Calculated properties

r2SCAN gives Sr5 Tl3 [I4/mcm] a volume of 39.3 A^3/atom. Experimentally, CoO(OH) (P63/mmc) has a volume of 7.77 Å³/atom (diffraction). r2SCAN+rVV10 gives CoO(OH) [Pca21] a volume of 6.8 A^3/atom. PBE predicts that Cu3 S2 Se2 Ta1 [Cmm2] has a volume of 22.4 A^3/atom. r2SCAN+rVV10 gives Ba1 Ni3 Si4 Zn1 [Cmcm] (spin polarization neglected) a volume of 15.4 A^3/atom. r2SCAN+U gives F15 Fe4 Mn1 [C2/c] a volume of 12.8 A^3/atom. r2SCAN predicts that B1 Ge1 Sc3 [Cmmm] has a volume of 17.6 A^3/atom. r2SCAN predicts that La3 Lu4 Th4 [I4/mmm] has a volume of 32.2 A^3/atom. r2SCAN+rVV10 gives ZnMnS2 [Pna21] a volume of 20.3 A^3/atom. r2SCAN+U+rVV10 gives ordered VBr$_{2.5}$Cl$_{0.5}$ [Cm] a volume of 27.1 A^3/atom. optB86b-vdW gives K2PtTe2 [Immm] a volume of 31.9 A^3/atom. PBE predicts that Ba1 Bi2 F8 [I222] has a volume of 15.4 A^3/atom. r2SCAN+rVV10 gives (Se2S6)(I2) [C2/c] a volume of 31.4 A^3/atom. As measured, K2SiF6 (Fm-3m) has a volume of 14.99 Å³/atom (diffraction). r2SCAN0 predicts that K$_2$SiF$_6$ (potassium hexafluorosilicate) [P$\bar{3}$m1] has a volume of 13.1 A^3/atom. r2SCAN predicts that K4 Nd1 Pt4 [I4/m] has a volume of 34.1 A^3/atom. r2SCAN gives Ni1 Pd2 Ti1 [Cmcm] (spin polarization neglected) a volume of 13.7 A^3/atom. r2SCAN+U predicts that Au1 Fe1 O6 Sr2 [C2/m] has a volume of 12.3 A^3/atom. r2SCAN+rVV10 predicts that Mg(SO3F)2·2H2O [P-1] has a volume of 10.7 A^3/atom. r2SCAN gives ScRhAs [P-62m] a volume of 16.3 A^3/atom. r2SCAN+rVV10 gives Br1 O2 S1 Tl1 [Pmmn] a volume of 22.6 A^3/atom. r2SCAN+U gives Cr2 O11 Sr7 [I4/mmm] a volume of 14.3 A^3/atom. r2SCAN predicts that PbSe2 [I4/mcm] has a volume of 27.3 A^3/atom. As measured, HfSi (Pnma) has a volume of 16.97 Å³/atom (diffraction). PBE gives HfSi (hafnium monosilicide) [Pm$\bar{3}$m] a volume of 17.8 A^3/atom. PBE gives Hf3 Ni3 Sb4 [I$\bar{4}$3d] a volume of 18.9 A^3/atom. r2SCAN+U predicts that RbCoO2 [P21/c] has a volume of 17.6 A^3/atom.